Simulation summary

With DFT (PBEsol), we obtain for Pb3CGe2 [P3m1] a density of electronic states g(E) within roughly 0.2 eV on either side of the Fermi level of 0.250 states/eV per atom, an arithmetic mean of the Voigt and Reuss shear moduli of 19.53 GPa, a Young's modulus (Voigt–Reuss–Hill average) of 51.73 GPa, an elastic stiffness coefficient c11 of 73.96 GPa, an elastic stiffness coefficient c12 of 37.05 GPa and an elastic stiffness coefficient c13 of 32.24 GPa.
With DFT-LDA, we obtain for cadmium manganese telluride (CdMnTe2) [P-3m1] (-3% uniaxial strain along [0001]) (remark: doubtful) a density of electronic states g(E) within roughly 0.2 eV on either side of the Fermi level of 0.756 states/eV per atom.
With r2SCAN+rVV10, we obtain for rubidium copper bismuth bromide (Rb4CuBiBr3) [P-6m2] a density of electronic states g(E) within roughly 0.2 eV on either side of the Fermi level of 0.295 states/eV per atom.
Calculations on hafnium tungsten selenide (HfWSe5) [I4mm] (at 3 GPa) with DFT (PBEsol) yield a density of electronic states g(E) within roughly 0.2 eV on either side of the Fermi level of 0.547 states/eV per atom.
With r2SCAN+rVV10, we obtain for ZnGeS2 [P4/nmm] (at 2 GPa) a density of electronic states g(E) within roughly 0.2 eV on either side of the Fermi level of 0.226 states/eV per atom.
With WC, we obtain for the Pt-Ag compound PtAg [P-6m2] (+1.5% uniaxial strain along [0001]) a density of electronic states g(E) within roughly 0.2 eV on either side of the Fermi level of 0.397 states/eV per atom, an avg. Fermi velocity v_F of 8.700 10⁵ m/s, an E_strain of 2.006 meV/atom and an applied uniaxial stress (σ > 0 for tension) of 3.272 GPa.
Calculations on the Mn-Fe-Co compound MnFeCo6 [Fm-3m] with DFT (r2SCAN) yield a density of electronic states g(E) within roughly 0.2 eV on either side of the Fermi level of 0.664 states/eV per atom, a spin polarization near E_F of -58.99 %, an elastic stiffness coefficient c11 of 166.7 GPa, an elastic stiffness coefficient c12 of 175.1 GPa, an elastic stiffness coefficient c44 of 105.6 GPa and a highest spin magnetic moment among all atomic sites of 3.326 μB.
With DFT (PBEsol), we obtain for iron cobalt nickel boride (Fe2CoNiB4) [Pm] (-1.5% biaxial strain in the (100) plane) a density of electronic states g(E) within roughly 0.2 eV on either side of the Fermi level of 0.471 states/eV per atom, a spin polarization near E_F of -57.69 %, a highest spin magnetic moment among all atomic sites of 0.666 μB, an E_strain of 5.547 meV/atom and an average in-plane normal stress (+ tensile, − compressive) of -8.047 GPa.
With DFT (r2SCAN), we obtain for zirconium niobium tungsten carbide (Zr2NbWC4) [C2/m] (+2.4% uniaxial strain along [100]) a density of electronic states g(E) within roughly 0.2 eV on either side of the Fermi level of 0.302 states/eV per atom, an E_strain of 9.237 meV/atom and an applied uniaxial stress (σ > 0 for tension) of 10.68 GPa.
With DFT (PBEsol), we obtain for InSbPAs [Pmm2] (-0.75% biaxial strain in the (010) plane) a density of electronic states g(E) within roughly 0.2 eV on either side of the Fermi level of 0.295 states/eV per atom, an E_strain of 0.965 meV/atom and an average in-plane normal stress (+ tensile, − compressive) of -0.835 GPa.
With r2SCAN+rVV10, we obtain for VNbCN [P3m1] (+3% biaxial strain in the (11-20) plane) a density of electronic states g(E) within roughly 0.2 eV on either side of the Fermi level of 0.519 states/eV per atom and an avg. Fermi velocity v_F of 3.309 10⁵ m/s.
Calculations on a 2D form of molybdenum rhenium sulfide (MoReS4) (+1.5% biaxial strain in its plane) with DFT (r2SCAN) yield a density of electronic states g(E) within roughly 0.2 eV on either side of the Fermi level of 0.560 states/eV per atom.
With DFT-LDA, we obtain for tin niobium sulfide (SnNbS4) [P3m1] a density of electronic states g(E) within roughly 0.2 eV on either side of the Fermi level of 0.390 states/eV per atom.
With DFT (r2SCAN), we obtain for hafnium zirconium molybdenum nitride (Hf2ZrMoN4) [P3m1] (at 5 GPa) a density of electronic states g(E) within roughly 0.2 eV on either side of the Fermi level of 0.367 states/eV per atom.
With DFT (PBEsol), we obtain for C1b MnPtSn (+2% biaxial strain in the (111) plane, other dimensions held) a density of electronic states g(E) within roughly 0.2 eV on either side of the Fermi level of 0.646 states/eV per atom, an avg. Fermi velocity v_F of 5.118 10⁵ m/s, a spin polarization near E_F of -24.24 %, a highest spin magnetic moment among all atomic sites of 3.724 μB, an E_strain of 11.07 meV/atom and an average in-plane normal stress (+ tensile, − compressive) of 4.735 GPa. In the lab, unstrained MnPtSn (cubic half-Heusler, F-43m) shows an ordered moment of 3.52 μB (for Mn, 2 K, powder neutron diffraction).
With DFT (r2SCAN), we obtain for Ge2ZrNbO6 [Pmm2] a density of electronic states g(E) within roughly 0.2 eV on either side of the Fermi level of 0.217 states/eV per atom.
Calculations on indium palladium germanide (In2Pd3Ge) [R-3m] with DFT (PBEsol) yield a density of electronic states g(E) within roughly 0.2 eV on either side of the Fermi level of 0.454 states/eV per atom.
With DFT (PBE), we obtain for AlCNi3 [Pm-3m] a density of electronic states g(E) within roughly 0.2 eV on either side of the Fermi level of 0.433 states/eV per atom, an arithmetic mean of the Voigt and Reuss shear moduli of 76.60 GPa, a Young's modulus (Voigt–Reuss–Hill average) of 203.3 GPa, an elastic stiffness coefficient c44 of 53.43 GPa, an isotropic aggregate V_S of 3.393 km s⁻¹ and a Debye temperature from elastic wave velocities of 513.2 K.
With DFT (PBE), we obtain for Nb3AlCN3 [Pmm2] a density of electronic states g(E) within roughly 0.2 eV on either side of the Fermi level of 0.345 states/eV per atom.
With DFT (r2SCAN), we obtain for the Ni-Co-Al compound NiCoAl2 [P4/mmm] a density of electronic states g(E) within roughly 0.2 eV on either side of the Fermi level of 0.546 states/eV per atom and an avg. Fermi velocity v_F of 3.646 10⁵ m/s.
Calculations on PtSi2C2Sn [Imm2] with r2SCAN+SOC (remark: doubtful) yield a density of electronic states g(E) within roughly 0.2 eV on either side of the Fermi level of 0.129 states/eV per atom.
With DFT (PBEsol), we obtain for ordered NiGe0.5Si0.5 [Pmn2_1] (+2% uniaxial strain along [010], other dimensions held) a density of electronic states g(E) within roughly 0.2 eV on either side of the Fermi level of 0.298 states/eV per atom, an E_strain of 3.926 meV/atom and an applied uniaxial stress (σ > 0 for tension) of 4.816 GPa.
With DFT (PBE), we obtain for the Hf-Cu-Al compound Hf2CuAl3 [Cm] (-3% biaxial strain in the (001) plane, other dimensions held) a density of electronic states g(E) within roughly 0.2 eV on either side of the Fermi level of 0.364 states/eV per atom.
Calculations on Ba2FeWO6 double perovskite [Fm-3m] with DFT (PBE) yield a density of electronic states g(E) within roughly 0.2 eV on either side of the Fermi level of 0.222 states/eV per atom, a spin polarization near E_F of -100 % and a highest spin magnetic moment among all atomic sites of 3.826 μB. Measurements on Ba2FeWO6 (I4/m) find an ordered moment of 3.49 μB (for Fe, 10 K, neutron powder diffraction).